Computed values

[r2SCAN with independent particles and HSE06's gap, at 589 nm] SnRb3P3S8 [Cmcm, no. 63]: birefringence Δn at 589 nm for a photon energy below the direct gap = 0.368, refractive index n at 589 nm (below the direct band gap) = 2.39
[HSE06] Mg2GeO4 [P4_122, no. 91]: volume per atom = 10.3 Å³ per atom; vs experimental value: Mg2GeO4 (Fd-3m): volume = 10.01 Å³/atom (diffraction)